{"formula": "Rb₃Li₂RhF₉", "sg": "P3̄m1", "xc": "DFT-r2SCAN", "net magnetic moment μ [μB/atom]": 0.07}
{"formula": "HfZrW4", "sg": "F-43m", "xc": "DFT-r2SCAN", "V_zz at the Hf nucleus [×10²¹ V/m²]": 0.00, "V_zz at the Zr nucleus [×10²¹ V/m²]": 0.00, "V_zz at the W nucleus [×10²¹ V/m²]": -12.1, "EFG asymmetry parameter η at the W site": 0.00}
{"formula": "C₁₂H₁₈N₂O₂", "sg": "C2/c", "xc": "r2SCAN+rVV10", "occupation n_2p per C atom": 2.8, "C 2p-band center vs. VBM (occupied states) [eV]": -5.65, "occupation n_1s per H atom": 0.6, "H 1s-band center vs. VBM (occupied states) [eV]": -6.00, "occupation n_2p per O atom": 4.7, "O 2p-band center vs. VBM (occupied states) [eV]": -4.98}
{"formula": "hexagonal FeGe", "sg": "P6/mmm", "xc": "DFT-r2SCAN", "shear modulus [GPa]": 65.0, "Young's modulus of elasticity [GPa]": 165, "Poisson coefficient": 0.26, "crystallographic density D_x [g/cm^3]": 7.27, "bulk modulus (K) [GPa]": 116, "universal elastic anisotropy index": 0.45, "measured": "bulk modulus 135 GPa (hexagonal kagome parent cell, single crystal, high-pressure single-crystal XRD)"}
{"formula": "La₂MgS₄", "sg": "Pnma", "xc": "r2SCAN+rVV10", "occupation n_5d per La atom": 1.7, "occupation n_4f per La atom": 0.2, "La 4f-band center vs. VBM (occupied states) [eV]": -0.71, "occupation n_3p per S atom": 4.9, "S 3p-band center vs. VBM (occupied states) [eV]": -1.16}
{"formula": "CuMg30VO32", "sg": "P4/mmm", "xc": "r2SCAN+U", "d_NN(Mg–O) [Å]": 2.00, "d_NN(V–O) [Å]": 2.06, "d_NN(Cu–O) [Å]": 2.16}
{"formula": "Ba₂Zr₂O₅", "sg": "P4/mmm", "xc": "DFT-r2SCAN", "L* value": 40, "a* value": 8, "yellowness (b*)": -4, "C*_ab": 9}
{"formula": "kingite (Al₃(PO₄)₂F₃·7H₂O)", "xc": "r2SCAN+rVV10", "avg. Bader charge (Al) [e]": 2.63, "avg. Bader charge (H) [e]": 0.65, "avg. Bader charge (P) [e]": 3.91, "avg. Bader charge (O) [e]": -1.47, "avg. Bader charge (F) [e]": -0.89}